DFT results

tetragonal Fe2Co3Ni3 [P-4m2] / PBE / volume per atom: 11.1 Å³/atom
trigonal HfZrCN [P3m1] / PBE / volume per atom: 12.4 Å³/atom
CuAu-ordered AlGaAs2 / GFN1-xTB (tight binding) / volume per atom: 22.8 Å³/atom
hexagonal Ti4Al2CN [P-6m2], 2 + 2 superlattice / PBE / volume per atom: 13.6 Å³/atom
tetragonal BaSrTi2O6 [P4/mmm], 1 + 1 superlattice / rigid-ion Morse (force field) / volume per atom: 12.4 Å³/atom
trigonal Cd2SiGeN4 [P3m1], 2 + 2 superlattice / PBEsol / volume per atom: 12.7 Å³/atom
orthorhombic YBiO2Cl2 [Pmm2], 3 + 3 superlattice / LDA / volume per atom: 16.9 Å³/atom
monoclinic Cd3SSeTe [Cm] / vdW-DF-cx / volume per atom: 29.4 Å³/atom
trigonal In3GaTeSeS2 [P3m1], 2 + 2 superlattice / PBE+D3(BJ) / volume per atom: 27.8 Å³/atom
cubic SiGeO4 [F-43m], 1 + 1 superlattice / LDA / volume per atom: 18.8 Å³/atom
YLuO3 [P3m1], 3 + 3 superlattice / PBE / volume per atom: 13.2 Å³/atom
hexagonal HfZrC2 [P-6m2] / LDA / volume per atom: 12.2 Å³/atom
trigonal VSnSe2S2 [P-3m1], 4 + 4 superlattice / PBE+D3(BJ) / volume per atom: 20.9 Å³/atom
tetragonal ZrTiN2 [P4/mmm], 1 + 1 superlattice / PBE / volume per atom: 11.0 Å³/atom
ZrTaSi2 [Pmn21] / PBEsol / volume per atom: 16.1 Å³/atom
cubic HfCo2 [Fd-3m] / r2SCAN / volume per atom: 13.0 Å³/atom [measured: volume = 13.68 Å³/atom (diffraction)]
hexagonal IrPt [P-6m2], 3 + 3 superlattice / CHGNet 0.3.0 (machine-learned potential) / volume per atom: 15.1 Å³/atom
orthorhombic Mg2CdAsP [Pmm2], 1 + 1 superlattice / MACE-MPA-0 (machine-learned potential) / volume per atom: 21.0 Å³/atom
rhombohedral Li2TaNbO6 [R3], 1 + 1 superlattice / AM05 / volume per atom: 10.7 Å³/atom
hexagonal delafossite CuScO2 / PBEsol / volume per atom: 12.5 Å³/atom [measured: volume = 12.74 Å³/atom (290 K, diffraction)]
orthorhombic Ga2NAs [Pmn21] / PET-OMAD-S (machine-learned potential) / volume per atom: 16.2 Å³/atom
monoclinic Hf5Ti5Nb2 [Pm], 1 + 1 superlattice / PET-OMAD-S (machine-learned potential) (remark: doubtful: it relaxed to a cell whose proportions differ from the given one's by over 8%) / volume per atom: 18.9 Å³/atom
tetragonal W6ReMo [P-4m2], 1 + 1 superlattice / PBE / volume per atom: 16.2 Å³/atom
Sc2ZrAs2S2 [Pmmm] / PBEsol / volume per atom: 20.7 Å³/atom